1. NiSb3O6 (P4_2): r2SCAN+U+rVV10 maximum local moment m_max 1.69 Bohr magnetons, saturation magnetisation μ_0M_s 0.00 T, FM stabilisation energy against the most favourable competing order -4 meV per magnetic atom
2. Mn4PbAs2 (P6_3/mmc): SCAN maximum local moment m_max 3.88 Bohr magnetons, saturation magnetisation μ_0M_s 0.00 T, spin polarization ratio at the Fermi energy (absolute value) 0.00 %, FM stabilisation energy against the most favourable competing order -141 meV per magnetic atom
3. VWCr2 (F-43m): DFT (r2SCAN) maximum local moment m_max 1.95 Bohr magnetons, saturation magnetisation μ_0M_s 0.00 T, spin polarization ratio at the Fermi energy (absolute value) 1 %, FM stabilisation energy against the most favourable competing order -33 meV per magnetic atom
4. K2NiC25N(PF6)F4 (P1): r2SCAN+rVV10 (remark: the magnetic order is undecided) maximum local moment m_max 1.84 Bohr magnetons, saturation magnetisation μ_0M_s 0.05 T, spin polarization ratio at the Fermi energy (absolute value) 68 %, FM stabilisation energy against the most favourable competing order 0.0 meV per magnetic atom
5. Ca3CuFe2O7 (Pmc2_1): r2SCAN+U maximum local moment m_max 3.72 Bohr magnetons, saturation magnetisation μ_0M_s 0.00 T, FM stabilisation energy against the most favourable competing order -288 meV per magnetic atom
6. TiRu2O6 (C2/m): DFT (r2SCAN) maximum local moment m_max 0.72 Bohr magnetons, saturation magnetisation μ_0M_s 0.00 T, spin polarization ratio at the Fermi energy (absolute value) 0.00 %, FM stabilisation energy against the most favourable competing order -19 meV per magnetic atom
7. MoMnSb2 (P2_1/m): r2SCAN+rVV10 maximum local moment m_max 3.86 Bohr magnetons, saturation magnetisation μ_0M_s 0.00 T, spin polarization ratio at the Fermi energy (absolute value) 0.00 %, FM stabilisation energy against the most favourable competing order -77 meV per magnetic atom
8. Th2Se3 (Pnma): DFT (r2SCAN) (remark: the magnetic order is undecided) maximum local moment m_max 0.05 Bohr magnetons, saturation magnetisation μ_0M_s 0.02 T, spin polarization ratio at the Fermi energy (absolute value) 28 %
9. Mn4IrPd3 (P4mm): DFT (r2SCAN) maximum local moment m_max 4.02 Bohr magnetons, saturation magnetisation μ_0M_s 0.02 T, spin polarization ratio at the Fermi energy (absolute value) 17 %, FM stabilisation energy against the most favourable competing order -183 meV per magnetic atom
10. LaNbS4 (P-1): r2SCAN+rVV10 (remark: the magnetic order is undecided) maximum local moment m_max 0.12 Bohr magnetons, saturation magnetisation μ_0M_s 0.01 T, spin polarization ratio at the Fermi energy (absolute value) 30 %
11. Cr2FeP3 (P2_1/c): DFT (r2SCAN) maximum local moment m_max 1.85 Bohr magnetons, saturation magnetisation μ_0M_s 0.80 T, spin polarization ratio at the Fermi energy (absolute value) 63 %, FM stabilisation energy against the most favourable competing order 9.5 meV per magnetic atom
12. Mn2HfV2O6 (Pnma): r2SCAN+U maximum local moment m_max 4.16 Bohr magnetons, saturation magnetisation μ_0M_s 0.00 T, FM stabilisation energy against the most favourable competing order -203 meV per magnetic atom
13. Ti4Cr2AlSn (P-4m2): DFT (PBEsol) maximum local moment m_max 2.28 Bohr magnetons, saturation magnetisation μ_0M_s 0.09 T, spin polarization ratio at the Fermi energy (absolute value) 79 %
14. VCu2Zn (Pmmm): DFT (r2SCAN) (remark: the magnetic order is undecided) maximum local moment m_max 0.71 Bohr magnetons, saturation magnetisation μ_0M_s 0.00 T, spin polarization ratio at the Fermi energy (absolute value) 1 %, FM stabilisation energy against the most favourable competing order -4 meV per magnetic atom
15. V2AlAs3 (Amm2): r2SCAN+rVV10 maximum local moment m_max 1.85 Bohr magnetons, saturation magnetisation μ_0M_s 0.00 T, spin polarization ratio at the Fermi energy (absolute value) 0.00 %, FM stabilisation energy against the most favourable competing order -76.2 meV per magnetic atom
16. Ag2PtMoTe6 (P3m1): r2SCAN+rVV10 maximum local moment m_max 0.95 Bohr magnetons, saturation magnetisation μ_0M_s 0.00 T, spin polarization ratio at the Fermi energy (absolute value) 0.00 %, FM stabilisation energy against the most favourable competing order -15 meV per magnetic atom
17. CoGa2O5 (Pnnm): r2SCAN+U (remark: the magnetic order is undecided) maximum local moment m_max 0.57 Bohr magnetons, saturation magnetisation μ_0M_s 0.12 T, FM stabilisation energy against the most favourable competing order 0.0 meV per magnetic atom
18. ZrNbFe2Ru2Sn2 (P-4m2): r2SCAN+rVV10 maximum local moment m_max 2.16 Bohr magnetons, saturation magnetisation μ_0M_s 0.00 T, spin polarization ratio at the Fermi energy (absolute value) 0.00 %, FM stabilisation energy against the most favourable competing order -162 meV per magnetic atom
19. ZrFe5Ge (P6_3/mmc): DFT (r2SCAN) maximum local moment m_max 2.94 Bohr magnetons, saturation magnetisation μ_0M_s 1.50 T, spin polarization ratio at the Fermi energy (absolute value) 31 %, FM stabilisation energy against the most favourable competing order 118 meV per magnetic atom
20. Hf4CrFeAl6 (P-3m1): DFT (r2SCAN) maximum local moment m_max 2.80 Bohr magnetons, saturation magnetisation μ_0M_s 0.05 T, spin polarization ratio at the Fermi energy (absolute value) 31 %, FM stabilisation energy against the most favourable competing order -80 meV per magnetic atom
21. VWN3 (P2_1/c): DFT (r2SCAN) maximum local moment m_max 0.43 Bohr magnetons, saturation magnetisation μ_0M_s 0.00 T, spin polarization ratio at the Fermi energy (absolute value) 0.00 %, FM stabilisation energy against the most favourable competing order -7.9 meV per magnetic atom
22. Cu3SnO4 (P-1): r2SCAN+rVV10 (remark: the magnetic order is undecided) maximum local moment m_max 0.64 Bohr magnetons, saturation magnetisation μ_0M_s 0.12 T, FM stabilisation energy against the most favourable competing order 0.0 meV per magnetic atom
23. Nb3Fe3H (Fd-3m): DFT (r2SCAN) maximum local moment m_max 2.63 Bohr magnetons, saturation magnetisation μ_0M_s 0.85 T, spin polarization ratio at the Fermi energy (absolute value) 19 %, FM stabilisation energy against the most favourable competing order 153 meV per magnetic atom
24. TiIn2Sn (Pmma): DFT (r2SCAN) maximum local moment m_max 0.65 Bohr magnetons, saturation magnetisation μ_0M_s 0.00 T, spin polarization ratio at the Fermi energy (absolute value) 0.00 %, FM stabilisation energy against the most favourable competing order -7 meV per magnetic atom
25. CuMnN (P4/mmm): DFT (r2SCAN) maximum local moment m_max 2.99 Bohr magnetons, saturation magnetisation μ_0M_s 0.00 T, spin polarization ratio at the Fermi energy (absolute value) 0.00 %, FM stabilisation energy against the most favourable competing order -38 meV per magnetic atom
26. Bi2MnSnS6 (P42/nnm): r2SCAN+rVV10 maximum local moment m_max 4.12 Bohr magnetons, saturation magnetisation μ_0M_s 0.00 T, FM stabilisation energy against the most favourable competing order -12 meV per magnetic atom
27. RbCuCoO2 (Fmmm): r2SCAN+U maximum local moment m_max 2.42 Bohr magnetons, saturation magnetisation μ_0M_s 0.00 T, FM stabilisation energy against the most favourable competing order -45 meV per magnetic atom
28. Mn2CoGe2 (P-6m2): DFT (r2SCAN) maximum local moment m_max 3.63 Bohr magnetons, saturation magnetisation μ_0M_s 0.00 T, spin polarization ratio at the Fermi energy (absolute value) 0.00 %, FM stabilisation energy against the most favourable competing order -16 meV per magnetic atom
29. high-temperature V3O5: r2SCAN+U maximum local moment m_max 1.39 Bohr magnetons, saturation magnetisation μ_0M_s 0.71 T, spin polarization ratio at the Fermi energy (absolute value) 100 %, FM stabilisation energy against the most favourable competing order 19 meV per magnetic atom; vs measured: V3O5 (P2/c): ordered moment = 1.28 μB (for V, 1.5 K, neutron powder diffraction)
30. Cu2MgO3 (Pmmn): DFT (r2SCAN) maximum local moment m_max 0.56 Bohr magnetons, saturation magnetisation μ_0M_s 0.00 T, FM stabilisation energy against the most favourable competing order -115.3 meV per magnetic atom; vs measured: ordered moment = 0.32 μB (for Cu)
31. Fe2TiO5 (C2/m): r2SCAN+U maximum local moment m_max 3.94 Bohr magnetons, saturation magnetisation μ_0M_s 0.00 T, FM stabilisation energy against the most favourable competing order -181.5 meV per magnetic atom
32. FeMoF6 (P4_122): r2SCAN+U maximum local moment m_max 4.08 Bohr magnetons, saturation magnetisation μ_0M_s 0.15 T, FM stabilisation energy against the most favourable competing order -56 meV per magnetic atom